First-principles data

Task: estimate the r²SCAN+rVV10 result for ZrSSe (#156).
Answer: ΔHf -1.7 eV/atom

Task: estimate the r²SCAN result for RuPt (#166) (-0.5% biaxial strain in the (0001) plane) (remark: without LO-TO splitting).
Answer: highest optical phonon frequency at Γ 211 cm⁻¹

Q: What does PET-OMAD-S (machine-learned potential) give for a sheet of MoS2 (+0.8% uniaxial strain in its plane, at right angles to a shortest lattice vector) (remark: without LO-TO splitting)?
A: The highest optical phonon frequency at Γ is 461 cm⁻¹.

Task: estimate the GGA-PBE result for HfZrN2 (C2/m).
Answer: volume per atom 12 Å³/atom

Q: What does MACE-MPA-0 (machine-learned potential) give for LiAg2Sn (#131)?
A: The volume per atom is 19 Å³/atom.
In the lab, LiAg2Sn (Fm-3m) shows a volume of 17.90 Å³/atom (293 K, diffraction).

Task: estimate the GGA-PBEsol result for Al6PAs2Sb3 (#156) (+2.25% biaxial strain in the (0001) plane).
Answer: directional harmonic mean hole mass ⟨1/mh*⟩⁻¹ 0.234 m0, energy relative to the unstrained structure 10.17 meV/atom and average of the two in-plane principal stresses (tension taken as positive) 2.771 GPa

Q: What does BLYP give for rutile SnO2 (#136) (remark: doubtful)?
A: The stiffness matrix element C44 is 67.28 GPa and the Poisson's ratio (Hill) is 0.286.
Experimentally, it has a C44 of 103.7 GPa (single crystal) and a Poisson's ratio of 0.29 (298 K).

Q: What does r²SCAN give for TaNbAs2 (#44)?
A: The calculated energy band gap is 0.0 eV.

Task: estimate the GGA-PBEsol result for SrCaTa2O6 (I-42m) (+3% biaxial strain in the (110) plane).
Answer: density of states within about 0.2 eV of the Fermi energy 0.272 states/eV per atom and average of the two in-plane principal stresses (tension taken as positive) 11.92 GPa

Q: What does optB86b-vdW give for Fe2PtPd (P4/mmm) (-3% biaxial strain in the (100) plane, other dimensions held)?
A: The calculated energy band gap is 0.0 eV.

Q: What does optB88-vdW give for ZrWSi2 (#47) (remark: doubtful: it includes the strain energy of another functional's geometry)?
A: The ΔHf is 0.0 eV/atom.

Q: What does GGA-PBEsol give for SrZnF4 (#36) (on the lattice of BaZnF4) (remark: doubtful)?
A: The directional harmonic mean hole mass ⟨1/mh*⟩⁻¹ is 2.614 m0.

Q: What does SevenNet-0 (machine-learned potential) give for Ga3AlP4 (#8) (-2% biaxial strain in the (010) plane)?
A: The volume per atom is 20 Å³/atom.

Task: estimate the GGA-PBE result for SnSiGe2 (#156) (+2% biaxial strain in the (0001) plane).
Answer: lattice parameter along the a axis 4.242 Å, unit cell dimension c 6.854 Å, mass density 4.541 g cm⁻³, average nearest-neighbor distance 2.554 Å, shortest Si–X distance (X in the first shell) 2.556 Å and longest center-to-vertex distance in the Si coordination polyhedron 2.640 Å

Q: What does r²SCAN+rVV10 give for PbGe3 (#187)?
A: The ΔHf is 0.2 eV/atom.

Q: What does GGA-PBE give for Ti7Nb2 (#187) (+1.6% uniaxial strain along [0001])?
A: The average transverse strain is -0.374 %.